Crystal & Space group & Case & Method & Remark & Result & experiment \\
\hline
Hf$_2$ScKO$_6$ & Amm2 & under 5 GPa pressure & GLLB-SC & - & computed smallest direct gap 6.817 eV & - \\
TiZrBa$_2$O$_6$ & P4/mmm & under 16 GPa pressure & DFT-PBEsol & - & hole mass (harmonic mean over directions) 1.167 m_e & - \\
IrPbAs$_2$ & R3m & under 4 GPa pressure & PET-OMat-S (machine-learned potential) & doubtful: it relaxed to a cell whose proportions differ from the given one's by over 8% & volume 25.2 Å³ per atom & - \\
Mn2ZnTe3 & P-3m1 & -1.5% uniaxial strain along [0001] & DFT (r2SCAN) & - & computed band gap 0.00 eV & - \\
TiPbO$_4$ & Cmmm & - & DFT (LDA) & - & bulk modulus 194 GPa & - \\
VMoTe4 & - & sheet & DFT-PBEsol & - & density of states within about 0.2 eV of the Fermi level 0.467 states/eV per atom & - \\
strontium digermanide & P6/mmm & - & DFT (r2SCAN) & - & volume 25.8 Å³ per atom & SrGe2 (P-3m1): volume 25.11 Å³/atom (diffraction) \\
In$_8$CoY$_2$ & P4/mmm & - & r2SCAN+rVV10 & - & energy of formation -0.41 eV per atom & - \\
LaBiFe2O6 & R3 & +1.6% biaxial strain in the (0001) plane, other dimensions held & DFT (r2SCAN) & - & largest spin moment on one atom 3.940 μB; energy relative to the unstrained cell 7.660 meV/atom; mean in-plane stress, positive in tension 5.946 GPa & - \\
GeSiO$_2$S$_2$ & C2 & +2.25% [010]/[100] shear strain & DFT-PBEsol & doubtful & mean electron mass 0.72 electron masses & - \\
SnSSe & - & freestanding sheet, isotropic in-plane strain of +4.8% & DFT-PBEsol & doubtful & electron affinity 5.32 eV & - \\
CuK$_5$S$_3$ & P$\bar{6}$2m & - & PBE+D3(BJ) & doubtful: it includes the strain energy of another functional's geometry & energy of formation -0.93 eV per atom & - \\